DFT results

At the HSE06+D3 level, oxygen [P4_2/mnm, tetragonal] (at 4 GPa) shows a highest spin magnetic moment among all atomic sites of 0.830 μB and a median energy of optical transitions of 17.38 eV.
As measured, unstrained MnO2 (P42/mnm) has an ordered moment of 2.34 μB (for Mn). At the SCAN level, manganese dioxide [Pnnm, orthorhombic] (+1.5% biaxial strain parallel to (001)) shows a highest spin magnetic moment among all atomic sites of 2.594 μB.
According to r2SCAN+D3(BJ), VPtS2Se2 [Pm, monoclinic] has a highest spin magnetic moment among all atomic sites of 1.238 μB.
According to HSE06, FrKMnF5 [Pmmm, orthorhombic] (shear strain of +1.8% between the [001] and [100] directions) has a highest spin magnetic moment among all atomic sites of 3.462 μB, a ΔE vs. the undeformed cell of 0.272 meV per atom and a shearing stress (τ) of 0.221 GPa.
According to TASK, Na2ScTiO4 [P2/m] has a highest spin magnetic moment among all atomic sites of 0.904 μB.
According to PBEsol, barium vanadium sulfide [Pm-3m, cubic] (at 4 GPa) (remark: doubtful) has a highest spin magnetic moment among all atomic sites of 0.280 μB.
At the LDA level, VCoSb [F-43m] (spins up-up-down-down) shows a highest spin magnetic moment among all atomic sites of 0.630 μB and a total energy difference ΔE relative to the FM-initialised state of 46.66 meV per V atom.
At the HSE06 level, BeFe2Si [Fm-3m] (on the lattice of CoFe2Si) shows a highest spin magnetic moment among all atomic sites of 1.061 μB.
According to r2SCAN, MnSbS2Br [C2/m, monoclinic] has a highest spin magnetic moment among all atomic sites of 4.483 μB.
At the HSEsol level, plutonium monosulfide [P6_3/mmc, hexagonal] (starting from the NiAs-type structure) shows a highest spin magnetic moment among all atomic sites of 5.459 μB.
At the OFR2 level, CuZrF6 [I4/m] shows a highest spin magnetic moment among all atomic sites of 0.782 μB.
At the HSE06+D3(BJ) level, NiNO2F6 [Cmmm] (on the lattice of PtNO2F6) shows a highest spin magnetic moment among all atomic sites of 0.333 μB.
Experiment gives NaCrSe2 (R-3m) an ordered moment of 2.36 μB (for Cr, powder neutron diffraction). According to HSE06, NaCrSe2 [R-3m, rhombohedral] has a highest spin magnetic moment among all atomic sites of 3.138 μB.
According to PBEsol+SOC, La3MnAlS7 [P6_3, hexagonal] (FM) has a highest spin magnetic moment among all atomic sites of 4.189 μB and a maximum absolute local orbital moment of 0.006 μB.
According to PBEsol+U+SOC, Mg2LaNi9 [R-3m, rhombohedral] (remark: doubtful) has a highest spin magnetic moment among all atomic sites of 0.239 μB.
At the LAK level, Sr2CrTaO6 [P4/mbm] (remark: not the ground state) shows a highest spin magnetic moment among all atomic sites of 2.763 μB.